Simulation summary

GeSi5W3(010) slab in Fmm2, 20.7 Å film
functional: r²SCAN
electronic density of states near the Fermi level (within about 0.2 eV): 0.327 states/eV per atom

S4SeTe3Ti4, freestanding sheet
functional: LDA
remark: doubtful
E_vac − EF: 5.31 eV

Ge3NiPt2Ti3(100) slab in I-4m2, 8.3 Å film
functional: GGA-PBE
γ_surf: 1.93 J m⁻²

AuGa in Pnma
functional: GGA-PBE
mean atomic volume: 18.5 Å³ per atom
measured: volume 17.14 Å³/atom (diffraction)

AlGaHfSc in Imma
functional: GGA-PBEsol
remark: doubtful: it includes the strain energy of another functional's geometry
formation energy: -0.42 eV per atom

rocksalt common salt(110) slab in Fm-3m, 4.0 Å film
functional: HSE06@PBE
electron affinity (EA): 1.82 eV
measured: NaCl (Fm-3m): electron affinity 0.5 eV

vacancy-ordered double perovskite cesium chlorostannate in Fm-3m
functional: r²SCAN
arithmetic mean of the Voigt and Reuss shear moduli: 6.49 GPa
E_Hill: 16.45 GPa
elastic tensor component C11: 18.21 GPa
elastic tensor component C12: 8.50 GPa
elastic tensor component C44: 7.89 GPa
polycrystalline Poisson's ratio ν (Hill average): 0.266

BiSb3Se6 in R3m
functional: SevenNet-l3i5+D3(BJ) (machine-learned potential)
arithmetic mean of the Voigt and Reuss shear moduli: 19.07 GPa
E_Hill: 49.81 GPa
elastic tensor component C11: 77.26 GPa
elastic tensor component C12: 31.94 GPa
elastic tensor component C13: 32.25 GPa
elastic tensor component C33: 48.34 GPa

potassium iodide in Immm, substitutional selenium on the iodine site, under -2.25% of biaxial strain in the (110) plane, 1 in 16
functional: LDA
remark: doubtful: it includes the strain energy of another functional's geometry
energy of substitution: 3.34 eV

PtCu2Al2, (001) film, about 13 Å thick ({110} on the underlying tetragonal axes), with Ni for the outermost Cu
functional: GGA-PBE
E_vac − EF: 4.19 eV

zinc-blende GaN in F-43m, (110) surface, 9.5 Å film
functional: LDA
electron affinity (EA): 4.32 eV
measured: GaN (P63mc): electron affinity 4.11 eV

Zr3Si2 in P4/mbm, (100) surface, 7.1 Å film
functional: LDA
E_vac − EF: 3.80 eV

B20 RhSn(001) slab, 7.7 Å film
functional: GGA-PBEsol
E_vac − EF: 4.49 eV

Bi3Pd6SbSe4 in Cm
functional: r²SCAN
remark: doubtful: it includes the strain energy of another functional's geometry
formation energy: -0.38 eV per atom

GeSiW in Cmcm
functional: r²SCAN
remark: doubtful: it includes the strain energy of another functional's geometry
formation energy: -0.06 eV per atom

CoCu2(100) slab in I4/mmm, 6.1 Å film
functional: GGA-PBEsol
E_vac − EF: 4.58 eV

ZnO in R3m, neutral Zn vacancy, under +1% of biaxial strain in the (111) plane, 32-atom cell
functional: GGA-PBE
remark: doubtful: the moment doesn't fit the electron count, so bands are partly filled on this k-mesh
computed largest gap near EF: 0.878 eV
computed energy separation between the highest filled and lowest empty states: 0.000 eV
measured: undoped ZnO (phase not stated): band gap 3.35 eV (bulk, listed as optical band gap)

CGeSi2 in Pm
functional: r²SCAN
electronic density of states near the Fermi level (within about 0.4 eV): 0.055 states/eV per atom

Bi2OS2 in P4/nmm, freestanding sheet, 1 layer
functional: PBE+D3(BJ)
cleavage energy: 0.71 J m⁻²

Bi2Sb2SeTe5 in Cm, freestanding sheet, 2 layers
functional: PBE+D3(BJ)
cleavage energy: 0.45 J m⁻²

ClMg2P(11-20) slab in P3m1, 4.0 Å film
functional: GGA-PBE
electron affinity (EA): 3.29 eV

AlN in F-43m, (110) surface, 7.8 Å film
functional: HSE03
computed band-gap energy: 3.23 eV
measured: bulk AlN (zincblende, F-43m): band gap 5.34 eV

CsCl-type ruthenium monosilicide, substitutional phosphorus on the silicon site, 1 in 16
functional: GGA-PBEsol
electronic density of states near the Fermi level (within about 0.4 eV): 0.186 states/eV per atom

cubic perovskite SrTaO3 in Pm-3m, neutral Ta vacancy, 40-atom cell
functional: r²SCAN
mean outward relaxation of the nearest neighbours around the defect: 0.109 angstrom
max. displacement of host atoms: 0.284 angstrom

Ge5STe4 in Cm
functional: PET-OMat-S (machine-learned potential)
mean atomic volume: 27.1 Å³ per atom

ThSbTe in P4/nmm
functional: r²SCAN
mean atomic volume: 30.3 Å³ per atom

aluminum orthoniobate(010) slab in Pnc2, 11.5 Å film
functional: GGA-PBEsol
average nearest-neighbour interatomic distance: 1.848 angstrom
film thickness (nucleus to nucleus): 11.21 angstrom
minimum nearest-neighbour distance: 1.779 angstrom

D1a Ni4W(001) slab, 3.6 Å film
functional: MACE-MPA-0 (machine-learned potential)
γ_surf: 2.60 J m⁻²

WC-type tantalum(III) nitride(11-20) slab, 10.3 Å film
functional: r2SCAN+SOC
remark: doubtful: it includes the strain energy of another functional's geometry
γ_surf: 3.46 J m⁻²

Co4NbTa in F-43m
functional: GGA-PBEsol
remark: doubtful
maximum spin magnetic moment on a single atom: 0.189 Bohr magnetons

HfS4Sn in C2/m, freestanding sheet, 3 layers
functional: LDA
ionization energy: 6.65 eV

S2Se2TaW in P3m1, substitutional phosphorus on the sulfur site (next to 3 W), 1 in 8
functional: PET-MAD-S 1.6 (machine-learned potential)
remark: doubtful: it includes the strain energy of another functional's geometry
energy of substitution: 1.50 eV